DFT results

bcc elemental chromium
functional: r2SCAN meta-GGA
remark: doubtful
second-order elastic constant C44: 99.67 GPa
ν_H: 0.299
longitudinal sound speed in the polycrystalline material: 7.739 km/s
transverse sound velocity v_t of the polycrystalline aggregate: 4.141 km/s
elastic Debye temperature θ_D: 615.2 K
measured: C44 99 GPa (bcc, 298 K), Poisson's ratio 0.213 (bcc, polycrystal), longitudinal speed of sound 6.65 km/s (isotropic), transverse speed of sound 4.005 km/s (polycrystal, 293 K), Debye temperature 630 K (bcc)

MnCoSi in P6₃/mmc, #194
functional: optB86b-vdW
density of electronic states g(E) within roughly 0.2 eV on either side of the Fermi level: 0.814 states/eV per atom
spin polarization near E_F: -21.61 %
maximum spin magnetic moment on a single atom: 2.122 Bohr magnetons
measured: MnCoSi (Pnma): ordered moment 2.6 μB (for Mn, 4.2 K, neutron diffraction)

14H-carborundum, +0.5% biaxial strain in the (10-10) plane
functional: DFT (PBE)
remark: doubtful
average electron effective mass: 0.47 m_0
measured: unstrained SiC (alpha, wurtzite, P63mc): electron mass 0.6 m_e (300 K)

KNbO3 in Pm-3m, +2% biaxial strain in the (001) plane
functional: DFT (PBEsol)
cell volume per atom: 13 Å³ per atom
measured: unstrained KNbO3 (P4mm): volume 12.98 Å³/atom (diffraction)

Te₂Ta₂O₉ in Fdd2, #43
functional: DFT (PBEsol)
enthalpy of formation: -2.0 eV atom⁻¹

bismuth antimonide in R3m, #160
functional: DFT (PBEsol)
ΔE relative to P4/mmm: -50.96 meV atom⁻¹

TiHfSi in P6₃/mmc, #194, -1.2% biaxial strain in the (0001) plane
functional: DFT (PBEsol)
elastic strain energy: 5.025 meV atom⁻¹
half-trace of the in-plane stress tensor (compression negative): -4.079 GPa

CsCl-type MnZn
functional: SCAN
remark: doubtful: the average over energy may be far from the value at the Fermi level itself, and can even change the other way
density of electronic states g(E) within roughly 0.4 eV on either side of the Fermi level: 0.371 states/eV per atom

L10 FePd in P4/mmm
functional: revPBE
density of electronic states g(E) within roughly 0.2 eV on either side of the Fermi level: 0.628 states/eV per atom
mean Fermi speed: 4.808 10⁵ m/s
spin polarization near E_F: -57.86 %
maximum spin magnetic moment on a single atom: 2.972 Bohr magnetons
measured: ordered moment 3.01 μB (for Fe, extrapolated from room temperature to 0 K, by neutron diffraction)

BaSrZr2O6 in P4/mmm
functional: DFT (PBEsol)
average electron effective mass: 0.49 m_0

fcc scandium(II) hydride
functional: rev-vdW-DF2
cell volume per atom: 9 Å³ per atom
measured: volume 9.12 Å³/atom (diffraction)

dimagnesium plumbide in Fm3̄m, #225, +1.5% biaxial strain in the (001) plane
functional: DFT (PBE)
elastic strain energy: 2.271 meV atom⁻¹
half-trace of the in-plane stress tensor (compression negative): 0.831 GPa

Mo₂S₃Se in P2₁/m, #11
functional: r2SCAN+rVV10
remark: doubtful: it includes the strain energy of another functional's geometry
enthalpy of formation: -1.0 eV atom⁻¹

aluminum orthotantalate in C2/c, #15
functional: HSE06@PBE
calculated electronic band gap: 5.2 eV

BaPbZr₂O₆ in Pmm2, #25, +1% biaxial strain in the (001) plane
functional: r2SCAN meta-GGA
unit cell dimension a: 4.231 Å
lattice parameter b: 8.454 Å
c lattice constant: 4.191 Å
mass per unit volume: 6.901 g/cm³
average nearest-neighbor distance ⟨d_NN⟩: 2.202 Å
d_min(Ba–first shell): 2.908 Å

zinc monoselenide in P6₃/mmc, #194
functional: PBEsol+D3(BJ)
remark: doubtful: it includes the strain energy of another functional's geometry
energy difference ΔE with respect to the zincblende phase: 219.9 meV atom⁻¹